[r2SCAN+rVV10] Sr2MgAu3Sb4 (No. 115): cell volume per atom = 26.0 Å³/atom
[r2SCAN+U] BaCu(TeO3)2 (No. 15): cell volume per atom = 17.9 Å³/atom
[r2SCAN] EuAu2In4 (No. 62): cell volume per atom = 23.4 Å³/atom [experiment: volume = 23.12 Å³/atom (293 K, diffraction)]
[r2SCAN] LaAu3Al2 (Cmmm): cell volume per atom = 19.9 Å³/atom
[r2SCAN+U] BaNiNpO6 (No. 5): cell volume per atom = 15.6 Å³/atom
[r2SCAN] Y4NiAu3 (No. 25): cell volume per atom = 22.9 Å³/atom
[r2SCAN] NiCuSn (No. 131): cell volume per atom = 16.1 Å³/atom
[r2SCAN] La2(SO4)3 (No. 167): cell volume per atom = 19.6 Å³/atom
[r2SCAN] NiIr2 (No. 139): cell volume per atom = 13.1 Å³/atom
[r2SCAN] BiZnF6 (No. 148): cell volume per atom = 15.4 Å³/atom
[r2SCAN] BaZnIn6 (P4/mmm): cell volume per atom = 27.7 Å³/atom
[r2SCAN] Ra2YbNbO6 (No. 225): cell volume per atom = 15.3 Å³/atom
[r2SCAN] Ca2ScNi9 (R-3m): cell volume per atom = 13.7 Å³/atom
[r2SCAN+rVV10] RbLaSiSe4 (P21): cell volume per atom = 29.9 Å³/atom
[r2SCAN] K2Nd(NO3)5·2H2O (No. 43): cell volume per atom = 12.6 Å³/atom
[r2SCAN] Ca2CuAu4Ge3 (No. 115): cell volume per atom = 20.0 Å³/atom